First-principles data

## ScPtAs [F-43m], at the lattice parameters of ScPtSb
sX-LDA results
calculated band gap Eg: 0.0 eV

## Cu2SnS3 (dicopper tin trisulfide) [Imm2]
r2SCAN+D3(BJ)-ATM results
volume: 20 Å^3/atom
lab value: Cu2SnS3 (Cc): volume = 20.11 Å³/atom (diffraction)

## Ge2Si [P3m1], -0.75% biaxial strain in the (0001) plane
PBEsol on HSE06 bands with spin–orbit coupling results
remark: doubtful
spherically averaged electron mobility μn (300 K): 901.2 cm2/V·s
electron mobility (strain-plane average, 300 K): 878.9 cm2/V·s
μe at 300 K (⊥ strained plane): 945.8 cm2/V·s
isotropically averaged hole mobility (T = 300 K): 3701 cm2/V·s
mean μp within the strained plane at T = 300 K: 5012 cm2/V·s
μh,⊥ (⊥ to strained plane, T = 300 K): 1077 cm2/V·s

## CaBi2S3O [Cm]
GGA-PBEsol results
Γ-point frequency of the computational cell's topmost phonon branch: 356.2 cm^-1
energy relative to the composition-weighted average of CaBi2O4 and CaBi2S4 in their C2/m forms: 52.17 meV atom⁻¹

## InGa2BAs4 [R3m], -2.4% biaxial strain in the (0001) plane
GGA-PBEsol results
remark: without LO-TO splitting
ω_max(Γ): 617 cm^-1

## CdI2-type nickel dioxide, [1-100] axis strained uniaxially by +1.6%
rVV10 results
remark: doubtful: it relaxed to a cell whose proportions differ from the given one's by over 8%
lowest zone-center optical phonon frequency (negative if imaginary): 461.5 cm^-1

## GaGe2SbSe5 [P3m1]
rVV10 results
DOS near EF (about ±0.2 eV): 0.340 states/eV per atom

## PdCuGa4 [P4/mmm]
HSE results
calculated band gap Eg: 0.0 eV

## TeSe2 [C2/m], [001] axis strained uniaxially by -1%
optB88-vdW results
remark: without LO-TO splitting
ω_max(Γ): 182 cm^-1

## tetragonal iron disilicide, +2% strain along [001], no Poisson relaxation
rVV10 results
lowest zone-center optical phonon frequency (negative if imaginary): 219.5 cm^-1

## TiZn2 [P-3m1], at the lattice parameters of ScZn2
r2SCAN+SOC results
calculated band gap Eg: 0.0 eV

## CdGa2SnAs4 [I-42m]
r²SCAN results
remark: without LO-TO splitting
ω_max(Γ): 244 cm^-1